Calculated properties

crystal; symmetry; method; remark; result; observed
TlAsSe2; P2_1/c; AM05; -; enthalpy of formation -0.22 eV atom⁻¹; -
La4Cu6MnS10; P-1; PBEsol; -; "a-axis length 6.480 Å; b-axis length 7.221 Å; angle between the b and c axes 83.30 degrees; angle β between lattice vectors a and c 74.20 degrees; unit cell angle ∠(a, b) 89.80 degrees"; -
ZrB12; Fm-3m; revPBE+D3; -; enthalpy of formation -0.27 eV atom⁻¹; -
uvarovite garnet Ca3Cr2Si3O12; -; optB88-vdW; -; calculated Eg 2.34 eV; -
L12-ordered Fe3Pt; -; r²SCAN+D4; -; "Fe spin magnetic moment ms 3.10 Bohr magnetons; Pt spin magnetic moment ms 0.38 Bohr magnetons"; ordered moment 2.7 μB (for Fe), ordered moment 0.5 μB (Cu3Au type, for Pt, 4.2 K, atomically ordered)
CsCl-type YAg; -; BLYP; -; volume per atom 25.2 Å³ per atom; volume 23.70 Å³/atom (diffraction)
åkermanite (Ca2MgSi2O7); -; PBE+D3; -; high-frequency dielectric constant ε∞ 2.91; -
Ca5(PO4)3F; P63/m; PBE0; -; enthalpy of formation -3.13 eV atom⁻¹; formation enthalpy -13744 kJ/mol for Ca10(PO4)6F2 (fluoroapatite, single crystal, 298 K)
Be; P63/mmc; r²SCANh; the same as without the splitting, since it has no polar mode; ω_max(Γ) with LO-TO splitting 720 cm-1; -
cubic RbBH4; F-43m; rVV10; -; volume per atom 13.4 Å³ per atom; -
SrMg3SiN4; I4_1/a; BEEF-vdW; -; "a-axis length 11.645 Å; unit-cell edge length c 13.653 Å"; a = 11.495, c = 13.512 Å (293 K, diffraction)
spinel MnFe2O4; -; r²SCAN+D3; D3 may have made this false; "elastic stiffness coefficient c33 228 GPa; elastic stiffness coefficient c44 81.2 GPa; elastic stiffness coefficient c66 81.2 GPa"; -
La3S4; I-43d; revTPSS; -; volume per atom 23.6 Å³ per atom; volume 23.76 Å³/atom (diffraction)
Ba4Ru3O10; Cmce; vdW-DF3-opt2; -; enthalpy of formation -2.15 eV atom⁻¹; -
cubic BN; -; BLYP; -; bulk modulus B 355 GPa; bulk modulus 370 GPa (cubic)
SrB4O7; Pmn2_1; RPBE; -; enthalpy of formation -2.42 eV atom⁻¹; formation enthalpy -3332.6 kJ/mol (orthorhombic, 298 K)
alpha-SnSe; -; vdW-DF3-opt2; -; "polycrystalline shear modulus G 19.6 GPa; polycrystalline elastic modulus E 48.7 GPa; polycrystalline Poisson's ratio ν 0.245; elastic stiffness coefficient c11 63.5 GPa; elastic stiffness coefficient c12 11.7 GPa; elastic stiffness coefficient c13 14.9 GPa"; shear modulus 16 GPa (α), Young's modulus 39 GPa (α), Poisson's ratio 0.22 (α)
bcc Ta; -; r²SCAN+D3; -; "polycrystalline shear modulus G 69.4 GPa; polycrystalline elastic modulus E 187 GPa; polycrystalline Poisson's ratio ν 0.350; elastic stiffness coefficient c11 284 GPa; elastic stiffness coefficient c12 171 GPa; elastic stiffness coefficient c13 171 GPa"; shear modulus 69.2 GPa (bcc, polycrystal, 298 K), Young's modulus 186 GPa (body-centered cubic, 298 K), Poisson's ratio 0.35 (body-centered cubic), C11 260.2 GPa (bcc, 298 K), C12 161 GPa (bcc, single crystal, 298 K)
tetragonal WSi2; I4/mmm; HSEsol; -; "polycrystalline shear modulus G 222 GPa; polycrystalline elastic modulus E 515 GPa; polycrystalline Poisson's ratio ν 0.159; elastic stiffness coefficient c11 487 GPa; elastic stiffness coefficient c12 131 GPa; elastic stiffness coefficient c13 104 GPa"; shear modulus 204 GPa, Young's modulus 468 GPa, Poisson's ratio 0.15 (single crystal, ultrasonic pulse echo at room temperature), C11 442.8 GPa, C12 121.7 GPa, C13 81 GPa
bcc Nb; -; rev-vdW-DF2; -; "longitudinal sound velocity 4.91 km s⁻¹; vT 1.66 km s⁻¹; Debye temperature 206 K"; longitudinal speed of sound 5.033 km/s (bcc, polycrystal, textured, <110> along BD), transverse speed of sound 2090 m/s, or 2.09 km/s, Debye temperature 276 K (calorimetric, low-temperature limit)
Pr2Te4O11; C2/c; SCAN; -; enthalpy of formation -1.98 eV atom⁻¹; -
Cs3Bi2I6Cl3; P-3m1; BLYP; it relaxed far from the starting structure; volume per atom 62.6 Å³ per atom; -
alpha-quartz GeO2; P3_121; PBE0; -; enthalpy of formation -1.69 eV atom⁻¹; formation enthalpy -131.7 kcal/mol (quartz type)
sphalerite (ZnS); -; r²SCAN; -; "polycrystalline shear modulus G 35.8 GPa; polycrystalline elastic modulus E 93.1 GPa; polycrystalline Poisson's ratio ν 0.302; elastic stiffness coefficient c11 107 GPa; elastic stiffness coefficient c12 64.1 GPa; elastic stiffness coefficient c13 64.1 GPa"; shear modulus 31.5 GPa (295 K, Voigt-Reuss-Hill average of measured elastic constants), Young's modulus 74.5 GPa (Cleartran grade), Poisson's ratio 0.29 (sphalerite, CVD material), C11 104.6 GPa (zincblende, 300 K), C12 65.3 GPa (zincblende, 300 K)